## Pr4O4Se3 [Amm2, No. 38]
r2SCAN results
distance to the next valence band: 0.05 eV

## ZnZrMg2 [P4mm, No. 99]
r2SCAN results
plasma frequency: 4.44 eV
rms Fermi velocity: 5.60 ×10⁵ m/s
resistivity times mean free path: 14.9 ×10⁻¹⁶ Ω m²
lowest plasma frequency: 2.68 eV
highest plasma frequency: 5.10 eV
resistivity times mean free path along best axis: 11.4 ×10⁻¹⁶ Ω m²

## CuCrP2S6 [P21/c]
r2SCAN+rVV10 results
Neel temperature: 30 K
mean field temperature: 48 K
Curie Weiss temperature: 45 K
magnon bandwidth: 12 meV
fastest magnon speed: 1.0 km/s
slowest magnon speed: 0.28 km/s
lab value: Néel temperature 32 K (for Cr, of the Cr moments); Cr0.5Cu0.5PS3 (alloy, C2/c): Curie-Weiss temperature 31.5 K

## Mg5Te4S [P3m1, No. 156]
r2SCAN+rVV10 results
energy of formation: -1.11 eV/atom